## Zr3Fe (I-42m)
DFT-PBEsol results
shear modulus: 10 GPa
Young's modulus: 31 GPa

## Sc4ZrC4 (I4/m), (101) surface
DFT-r2SCAN results
surface energy: 1.3 J/m2

## Ni3S2 (trinickel disulphide) (R32)
DFT-r2SCAN results
volume: 13 Å³/atom
experimental value: volume 13.60 Å³/atom (diffraction)

## NaCo7F16 (C2)
r2SCAN+U results
largest atomic moment: 3.09 μB
magnetisation: 0.17 T
lead of parallel spins over the best other order: -13.3 meV per magnetic atom

## SrB3C3 (Pm-3n), (211) surface
DFT-r2SCAN results
surface energy: 0.9 J/m2

## VCrP (Pnma), (210) surface
r2SCAN+rVV10 results
work function: 4.6 eV

## BiSc4Te3 (I4/mmm), (100) surface
r2SCAN+rVV10 results
work function: 3.3 eV

## La3BiS2 (P-3m1)
r2SCAN+rVV10 results
density: 6.67 g/cm³
energy above competing phases: 58 meV/atom
cohesive energy: 5.59 eV/atom
states at Fermi level: 0.43 per eV per atom

## Na5In2Ga3O10 (I-4), H interstitial
the study of a defect in HSE06 (with r2SCAN+rVV10's lattice and size correction) results
defect's acceptor level by HSE06, above the valence-band top: 3.74 eV
formation energy of interstitial H⁺ at the valence-band top, from H2 gas, by HSE06: -1.75 eV

## Pb2BiVO6 (Cmc21)
DFT-r2SCAN results
volume: 16 Å³/atom
experimental value: Pb2BiVO6 (Pc): volume 16.36 Å³/atom (diffraction)

## Mg3Ni20B6 (Fm-3m), (111) surface
DFT-r2SCAN results
adsorption energy of C by r2SCAN: 1.95 eV
adsorption energy of O by r2SCAN: -0.66 eV
adsorption energy of C less that of O by r2SCAN: 2.61 eV

## Sc2Si3 (Cmcm)
DFT-r2SCAN results
energy of formation: -0.6 eV/atom